Simulation summary

| Crystal | Symmetry | System | Functional | Remark | Result | experimental value |
|---|---|---|---|---|---|---|
| FNa5Nd4O16Si4 | I-4 | - | r2SCAN | - | r2SCAN electronic dielectric constant 3.01 | - |
| CaZnTeS | R3m | - | r2SCAN+rVV10 | - | atomic volume 29.8 Å3/atom | - |
| CdO5Zn4 | I-4m2 | - | TASK | - | theoretical E_g^dir − E_g (TASK) 0.00 eV | - |
| CrTiO4 | P21/c | - | r2SCAN+U | - | B_0 242 GPa | - |
| MnScSi | P-62m | - | r2SCAN+rVV10 | - | ρ 4.34 g/cm3; energy relative to competing phases 8 meV atom⁻¹; cohesive energy E_c 4.85 eV per atom; electronic density of states at the Fermi level N(E_F) 0.56 per eV per atom | density = 4.44 g/cm³ (Fe2P type, X-ray density, X-ray diffraction) |
| (0001)-oriented Fe3Zr surface | R-3m | - | r2SCAN | - | surface energy 2.33 J m⁻² | - |
| AlBe4Ni | F-43m | - | r2SCAN | - | formation enthalpy -0.31 eV per atom | - |
| S3Tm4 | R-3m | - | r2SCAN+D4 | 4f levels left out | theoretical energy gap 0.00 eV | - |
| Ca7O2Sb3 | I4/mmm | - | r2SCAN, for the best-conducting or the mean polarisation | above a zero of ε1 at 1.22 eV that is too damped to count | E_pl of the lowest plasmon mode (best-conducting or average polarization) 9.01 eV | - |
| Er4GaS2 | Cmcm | - | r2SCAN | - | B_0 84 GPa | - |
| NaSrZrSbO6 | F-43m | - | r2SCAN | - | net magnetization 0.00 Bohr magnetons per atom | - |
| B4Ga8O18 | Cm | - | AMSET without the carriers' screening of phonons (r2SCAN's bands fitted to HSE06's, with spin-orbit coupling) | - | Fröhlich scattering fraction for electrons in the impurity-free crystal at 900 K 98 %; best-to-worst-axis S²σ ratio at 900 K from AMSET, at the electron concentration that maximizes the best-axis S²σ 1.2; maximum n-type power factor along the best axis at 900 K (AMSET) 2.2 μW/(cm K²); electrical conductivity at an electron concentration of 10¹⁹ cm⁻³ and 900 K (AMSET) 11 S/cm; electron drift mobility μ computed using AMSET at a carrier density of 10¹⁹ cm⁻³ and 900 K 7 cm2/V·s | - |
| GaGeMn2Ru4 | R-3m | - | r2SCAN | - | ρ 10.28 g/cm3; energy relative to competing phases -11 meV atom⁻¹; cohesive energy E_c 5.15 eV per atom; electronic density of states at the Fermi level N(E_F) 0.53 per eV per atom | - |
| Fe-langasite Fe3O14Si2Sr3Ta | - | - | Meep, on r2SCAN+U with the gap of HSE06 | - | wire-grid polarizer extinction ratio at 248 nm 8.6 dB; optical transmission through the wire-grid polarizer (WGP) at 248 nm 72 % | - |
| CdMnO4Sn | Imma | temperature: 300, mass of: Mn, mass: 112.4 | Boltzmann equation in r2SCAN+U, with Mn's mass set to 112.4 | - | average phonon linewidth-to-frequency ratio at room temperature from the r2SCAN+U Boltzmann transport equation with the mass of one element modified 2.10 %; relative coherence contribution to the lattice thermal conductivity at room temperature (BTE, r2SCAN+U, mass of one element modified) 3.00 %; four-phonon scattering fraction for heat-carrying phonons at room temperature (BTE, r2SCAN+U, one element's mass changed) 6.0 %; phonon MFP at 50% κ_L accumulation at room temperature from the r2SCAN+U BTE with the atomic mass of one element modified 82.3 nm | - |
| N6Zr5 | C2/m | - | linear response in PBEsol | - | dimensionless e-ph coupling constant 0.65 | - |
| In3Se3Te | R-3 | - | r2SCAN+rVV10 | - | atomic volume 29.6 Å3/atom | - |
| Cu4Pr3Si4 | Immm | - | r2SCAN | - | TD-DFT optical penetration depth δ_p at λ = 30.4 nm 29.1 nm; TD-DFT optical penetration depth δ_p at λ = 58.4 nm 18.3 nm; R(30.4 nm) from TDDFT 0.91 %; R(58.4 nm) from TDDFT 2.2 %; optical penetration depth at 30.4 nm divided by that at 58.4 nm 1.59 | - |
| CdGaSbTe | R3m | - | HSE06 | - | theoretical energy gap 0.59 eV | - |
| HgCd2Se3 | Cc | - | derived from AMSET without the carriers' screening of phonons (r2SCAN's bands fitted to HSE06's, with spin-orbit coupling), and from the phonons' Boltzmann equation (r2SCAN+rVV10) | - | ZT_max (p-type, T = 300 K, calculated κ_ph) 0.195 | - |
| BaFe2O4 | Cmc21 | - | r2SCAN+U | - | net magnetization 0.00 Bohr magnetons per atom | - |
| CrRh5Ti6 | Cmmm | - | r2SCAN | - | ρ(300 K) for 8 nm × 8 nm wire (r2SCAN, SOC-corrected where applicable) 43.7 μΩ cm; Drude relaxation time at room temperature (r2SCAN, with any spin-orbit correction) 6.1 fs; phonon-limited resistivity at 77 K from the Ziman formula (r2SCAN, including any spin-orbit correction) 8.07 μΩ cm; plasma frequency (r2SCAN, with any SOC correction) 4.03 eV; r2SCAN phonon-limited temperature coefficient of resistivity α at room temperature with any correction for spin-orbit coupling 0.361 % per K; electrical resistivity anisotropy ratio (max/min) 1.77 | - |
| stannite Cu2GeHgS4 | I-42m | - | HSE06 | - | atomic volume 20.2 Å3/atom | volume = 19.84 Å³/atom (diffraction) |
| HfO6Si2 | P42/mnm | - | DD-r2SCANH with spin-orbit coupling | - | theoretical energy gap 6.46 eV | - |
| Mn2VO5 | Pnma | - | r2SCAN | - | formation enthalpy -2.28 eV per atom | - |
| HfSSe | P3m1 | - | r2SCAN+rVV10 | - | net magnetization 0.00 Bohr magnetons per atom | - |
| Ga2Se2Te | I41md | - | r2SCAN's bands fitted to HSE06's (with spin-orbit coupling) | - | electronic band gap used (HSE06 hybrid functional, spin-orbit effects included) 2.33 eV | - |
| CdAlSbS | I212121 | - | HSE06 | - | formation enthalpy -0.53 eV per atom | - |
| CdMgTe2 | R3m | - | r2SCAN | - | ρ 4.72 g/cm3; energy relative to competing phases 2 meV atom⁻¹; cohesive energy E_c 2.64 eV per atom | - |
| chalcopyrite As2MgSi | - | temperature: 300, mass of: Mg, mass: 112.4 | Boltzmann equation in r2SCAN+rVV10, with Mg's mass set to 112.4 | - | orientation-averaged phonon thermal conductivity at room temperature from the Boltzmann transport equation using r²SCAN and a modified mass for one element 10.04 W/m-K; largest eigenvalue of κ_lat (r2SCAN, phonon BTE, T = 300 K, one element's mass altered) 10.42 W/m-K; lattice thermal conductivity along the least conductive direction at room temperature (BTE, r2SCAN, one element's atomic mass modified) 9.28 W/m-K; κ_L,max/κ_L,min at room temperature (r²SCAN, BTE, mass of one element modified) 1.12; orientationally averaged lattice thermal conductivity κ_l at room temperature with monoisotopic elements and mass substitution on one species (Peierls–Boltzmann equation, r2SCAN) 10.49 W/m-K; mean relative phonon linewidth at room temperature (BTE, r2SCAN, one element's mass changed) 0.72 % | - |
| pyrite-type MgSe2 | Pa-3 | temperature: 300, mass of: Mg, mass: 65.4 | Boltzmann equation in r2SCAN, with Mg's mass set to 65.4 | - | orientation-averaged phonon thermal conductivity at room temperature from the Boltzmann transport equation using r²SCAN and a modified mass for one element 4.52 W/m-K; largest eigenvalue of κ_lat (r2SCAN, phonon BTE, T = 300 K, one element's mass altered) 4.52 W/m-K; lattice thermal conductivity along the least conductive direction at room temperature (BTE, r2SCAN, one element's atomic mass modified) 4.52 W/m-K; κ_L,max/κ_L,min at room temperature (r²SCAN, BTE, mass of one element modified) 1.00; orientationally averaged lattice thermal conductivity κ_l at room temperature with monoisotopic elements and mass substitution on one species (Peierls–Boltzmann equation, r2SCAN) 4.67 W/m-K; mean relative phonon linewidth at room temperature (BTE, r2SCAN, one element's mass changed) 1.73 % | - |
| AsTa | I41md | - | r2SCAN | - | ρ 12.25 g/cm3; energy relative to competing phases -54 meV atom⁻¹; cohesive energy E_c 6.05 eV per atom; electronic density of states at the Fermi level N(E_F) 0.05 per eV per atom | - |